Computed values

When Al4Ir5Ta (P4/mmm) is calculated with DFT-HSE06, the enthalpy of formation is -1.11 eV per atom.
We ran DFT-PBEsol on HgMgS2 (C2/m) and found that its enthalpy of formation is -0.76 eV per atom.
Experimentally, O3Sb2 (Fd-3m) has a volume of 17.34 Å³/atom (diffraction). When O3Sb2 (P31c) is calculated with DFT-PBEsol, the volume is 14.7 Å³/atom.
When Hf2O8SiSn (C2/m) is calculated with DFT-r2SCAN, the enthalpy of formation is -2.97 eV per atom.
When InNY3 (Pm-3m) is calculated with DFT-PBEsol, the volume is 21.6 Å³/atom.
When VRuP (F-43m) is calculated with DFT-PBEsol, the enthalpy of formation is -0.53 eV per atom.
We ran DFT-HSE06 on MoNi6Zn (P4/mmm) and found that its incompressibility is 211 GPa.
We ran DFT-PBEsol on CdHfN2 (P3m1) and found that its direction-averaged hole mass mh (harmonic mean) is 0.350 mₑ, its shear modulus (VRH average) is 61.96 GPa, its modulus of elasticity (Hill average) is 166.8 GPa, its elastic stiffness c11 is 323.7 GPa and its elastic stiffness c12 is 113.1 GPa.
We ran RPA@r²SCAN on PdCuMg2 (P4/mmm) and found that its enthalpy of formation is -0.41 eV per atom.
When BGaLi2S4 (I-4) is calculated with DFT-HSE06, the theoretical smallest direct gap is 4.042 eV.
When Pt2S3Se5Ti2 (Pm) (+2.25% uniaxial strain along [001]) is calculated with optB88-vdW, the theoretical band gap Eg is 0.00 eV.
When Mo2N (R-3m) (at 8 GPa) is calculated with WC (remark: without LO-TO splitting), the highest Γ-point phonon frequency is 657 1/cm.
We ran PET-MAD-S 1.6 (machine-learned potential) on HfMo2Si4Ti (Pm) (remark: doubtful: it relaxed to a cell whose proportions differ from the given one's by over 8%) and found that its enthalpy of formation is -0.54 eV per atom.
We ran DFT-r2SCAN on BeMg3Se4 (I-42m) and found that its CBM effective mass is 0.21 mₑ.
When Na2NbO4Tl (I-42m) (-3% biaxial strain in the (001) plane) is calculated with DFT-HSE06, the theoretical smallest direct gap is 4.555 eV.
When Sb3O4Br (P4/mmm) is calculated with DFT-PBEsol, the transverse sound velocity vt of the polycrystalline aggregate is 2.538 km/s and the Debye temperature from elastic constants is 332.3 K.